Q: What does PBEsol give for LiZnPO4 (I-4)?
A: The lowest zone-centre optic mode frequency (negative when imaginary) is 165.6 cm-1, the mean electronic dielectric constant ε$_{∞}$ is 2.734, the direction-averaged n(0) is 1.654 and the optical anisotropy Δn (n$_{e}$ − n$_{o}$) is 0.021.

Task: estimate the r2SCAN result for the calcium silver silicide CaAg$_{3}$Si$_{2}$ (Cmmm).
Answer: volume per atom 18.7 Å3/atom

Q: What does r2SCAN give for the sodium tantalum nitride NaTaN$_{2}$ (R$\bar{3}$m) (pressurized to 5 GPa)?
A: The volume per atom is 11.5 Å3/atom.

Q: What does SevenNet-0 (machine-learned potential) give for CaSiTeO$_{6}$ (P$\bar{6}$c2) ([0001] axis strained uniaxially by +1.5%)?
A: The volume per atom is 12.4 Å3/atom.

Task: estimate the r2SCAN result for Na$_{3}$PS$_{4}$ (Pmn2$_{1}$).
Answer: calculated bandgap energy 3.28 eV
Experiment gives Na3PS4 (P-421c) a band gap of 4.05 eV (powder, UV-vis diffuse reflectance).

Q: What does HSE06 give for Ni2B (I4/mcm) (at 1.5 GPa)?
A: The volume per atom is 8.5 Å3/atom.
In the lab, Ni2B (I4/mcm) at ambient pressure shows a volume of 8.82 Å³/atom (diffraction).

Task: estimate the LDA result for VNi$_{2}$ intermetallic (Cmcm) (same cell size and shape as NbNi$_{2}$).
Answer: D(E) averaged from about 0.4 eV below to about 0.4 eV above E$_{F}$ 0.982 states/eV per atom

Task: estimate the r2SCAN+rVV10 result for SnZnTe2 (R3m) (at 1 GPa).
Answer: lowest zone-centre optic mode frequency (negative when imaginary) 33.79 cm-1

Task: estimate the r2SCAN result for Y$_{2}$Ni$_{2}$GeSi (P$\bar{6}$m2) (same cell size and shape as La$_{2}$Ni$_{2}$GeSi).
Answer: lowest zone-centre optic mode frequency (negative when imaginary) 72.31 cm-1

Task: estimate the HSE06 result for KMg2Cd2As3 (R-3m).
Answer: formation energy per atom -0.57 eV per atom

Task: estimate the OFR2 result for BaZn$_{2}$AgGa intermetallic (I4mm).
Answer: volume per atom 21.9 Å3/atom

Task: estimate the SCAN result for Ta2ZrTiN4 (P3m1) (remark: doubtful: it includes the strain energy of another functional's geometry).
Answer: formation energy per atom -1.54 eV per atom

Task: estimate the SevenNet-0 (machine-learned potential) result for Sn$_{3}$Ge$_{2}$Si (I$\bar{4}$m2).
Answer: compression modulus 50 GPa

Task: estimate the rVV10 result for Sn$_{6}$SiS$_{6}$O$_{2}$ (Imm2).
Answer: formation energy per atom -0.84 eV per atom

Q: What does LDA give for the lanthanum nickel zinc carbide La$_{2}$NiZnC (P4/mmm)?
A: The D(E) averaged from about 0.4 eV below to about 0.4 eV above E$_{F}$ is 0.784 states/eV per atom.

Task: estimate the PET-OMAD-S (machine-learned potential) result for Sr2Ir (Fm-3m).
Answer: compression modulus 43 GPa

Q: What does PBEsol give for ordered Cs$_{0.5}$K$_{1.5}$S (P$\bar{4}$m2)?
A: The formation energy per atom is -1.06 eV per atom.

Task: estimate the r2SCAN result for Y$_{3}$ScC$_{2}$Te$_{2}$ (P3m1) (remark: doubtful).
Answer: electron-phonon resistivity at 300 K 122.5 μΩ-cm

Task: estimate the MS2 result for the francium cesium platinum hydride FrCs$_{3}$Pt$_{2}$H$_{4}$ (Amm2).
Answer: volume per atom 26.3 Å3/atom

Task: estimate the optB86b-vdW result for Zn2CdSe2Te (Cmc21).
Answer: harmonic mean of the directional hole effective masses 0.194 m_0

Q: What does PBEsol give for KO$_{3}$At (R3c)?
A: The formation energy per atom is -1.06 eV per atom.

Q: What does vdW-DF3-opt2 give for Sr$_{2}$CuZn intermetallic (R3m) (under uniaxial strain of +3.6% in the [11$\bar{2}$0] direction, other dimensions fixed)?
A: The D(E) averaged from about 0.2 eV below to about 0.2 eV above E$_{F}$ is 0.681 states/eV per atom and the Fermi-surface average of v$_{F}$ is 4.999 10⁵ m/s.

Q: What does r2SCAN+D3(BJ) give for Ga$_{4}$Al$_{4}$TeSe$_{7}$ (P3m1) ([11$\bar{2}$0] axis strained uniaxially by -2%) (remark: without LO-TO splitting)?
A: The highest phonon wavenumber at q = 0 (without LO–TO splitting) is 462 cm-1.

Q: What does r2SCAN+D4 give for Mg$_{2}$SiSe$_{4}$ (I$\bar{4}$2m)?
A: The low-frequency dielectric constant is 7.0.